When Cr2Te3 (R-3) (+1% biaxial strain in the (11-20) plane) is calculated with DFT-LDA, the density of states within about 0.2 eV of the Fermi level is 0.323 states/eV per atom, the spin polarisation near the Fermi level is 83.30 % and the largest spin moment on one atom is 3.459 μB. Experimentally, unstrained Cr2Te3 (trigonal, Cr-deficient NiAs-type, P-31c) has an ordered moment of 2.6 μB (for Cr, neutron diffraction).
When W₃SnC (No. 221) is calculated with r²SCAN, the density of states within about 0.2 eV of the Fermi level is 0.515 states/eV per atom.
When CsCl-type MgAg is calculated with GGA-PBE, the density of states within about 0.2 eV of the Fermi level is 0.293 states/eV per atom, the mean Fermi velocity is 12.95 10⁵ m/s, the shear modulus (Hill average) is 31.08 GPa, the Young's modulus (Hill average) is 80.41 GPa, the elastic constant C11 is 82.74 GPa and the elastic constant C12 is 56.02 GPa. As measured, MgAg (Pm-3m) has a C11 of 85.35 GPa (beta', single crystal, 200 K) and a C12 of 56 GPa (B2, single crystal, 298 K).
We ran DFT-LDA on Cu₅NiSn₂ (No. 25) (-1.6% strain applied along the [010] axis) and found that its density of states within about 0.2 eV of the Fermi level is 0.340 states/eV per atom.